Calculated properties

Ge1 S2 Se2 Si1 (space group Imma)
functional: r2SCAN+D3(BJ)
density: 3.518 g/cm³
mean distance to the nearest neighbour: 2.201 Å
lattice constant a: 7.118 Å
lattice constant b: 8.422 Å
lattice constant c: 10.17 Å
mean distance from Si to its 4 nearest neighbours: 2.211 Å

Mg1 O4 Ti2 (space group Fd-3m), under uniaxial strain of +1% in the [001] direction
functional: DFT (r2SCAN)
density: 4.036 g/cm³
mean distance to the nearest neighbour: 1.981 Å
shortest distance from O to its first shell of neighbours: 1.955 Å
longest distance from O to its first shell of neighbours: 2.051 Å
mean transverse strain: -0.376 %
experiment: unstrained Mg1 O4 Ti2 (spinel, Fd-3m): density = 4.05 g/cm³ (pycnometry)

ordered SrBr0.25Cl1.75 (space group Pm)
functional: hybrid DFT (HSE06)
density: 2.979 g/cm³
mean distance to the nearest neighbour: 2.948 Å
lattice constant a: 7.451 Å
lattice constant b: 4.631 Å
lattice constant c: 10.96 Å
β of the conventional cell: 90.66 °

Mo1 O4 Sn1 (space group P213), under biaxial strain of -1.5% in the (001) plane
functional: DFT (r2SCAN)
density: 4.820 g/cm³
mean distance to the nearest neighbour: 1.832 Å
shortest distance from O to its first shell of neighbours: 1.750 Å
longest distance from O to its first shell of neighbours: 1.776 Å
strain normal to the (001) plane: 0.554 %

Hf3 O8 Pb1 (space group I-42m)
functional: DFT (r2SCAN)
density: 10.43 g/cm³
mean distance to the nearest neighbour: 2.073 Å
lattice constant a: 5.115 Å
lattice constant c: 10.60 Å
mean distance from Hf to its 4 nearest neighbours: 2.075 Å

C2 Si1 Ta1 (space group P63mc)
functional: DFT (r2SCAN)
density: 7.883 g/cm³
mean distance to the nearest neighbour: 1.959 Å
lattice constant a: 3.202 Å
lattice constant c: 11.06 Å
mean distance from the Ta site to its 4 nearest neighbours: 2.074 Å

AgGaSn2 (space group P4/mmm)
functional: DFT (r2SCAN)
density: 7.692 g/cm³
mean distance to the nearest neighbour: 3.090 Å
lattice constant a: 3.270 Å
lattice constant c: 8.377 Å
mean distance from the Ag site to its 12 nearest neighbours: 3.130 Å

Ba1 In2 O4 (space group P6322)
functional: DFT (r2SCAN)
density: 5.303 g/cm³
mean distance to the nearest neighbour: 2.153 Å
lattice constant a: 5.758 Å
lattice constant c: 9.400 Å
mean distance from In to its 4 nearest neighbours: 2.038 Å

NaBaAgGeSe4 (space group I-4)
functional: DFT (r2SCAN)
density: 4.908 g/cm³
mean distance to the nearest neighbour: 2.600 Å
lattice constant a: 7.332 Å
lattice constant c: 8.267 Å
mean distance from the Ge site to its 4 nearest neighbours: 2.366 Å

chalcopyrite NaPN2 (space group I-42d)
functional: DFT (PBEsol)
density: 3.135 g/cm³
mean distance to the nearest neighbour: 1.835 Å
lattice constant a: 4.974 Å
lattice constant c: 7.020 Å
mean distance from the Na site to its 4 nearest neighbours: 2.403 Å
experiment: a = 4.972, c = 6.976 Å (diffraction)

Cu3 Ga1 La2 O6 (space group C2/m)
functional: hybrid DFT (HSE06)
density: 5.674 g/cm³
mean distance to the nearest neighbour: 1.940 Å
lattice constant a: 6.132 Å
lattice constant b: 10.65 Å
lattice constant c: 6.049 Å
β of the conventional cell: 110.0 °

Al3 Hf2 Ir3 Mg3 Ti1 (space group Imm2)
functional: DFT (r2SCAN)
density: 9.894 g/cm³
mean distance to the nearest neighbour: 2.697 Å
lattice constant a: 4.477 Å
lattice constant b: 13.42 Å
lattice constant c: 6.341 Å
mean distance from Ti to its 8 nearest neighbours: 2.681 Å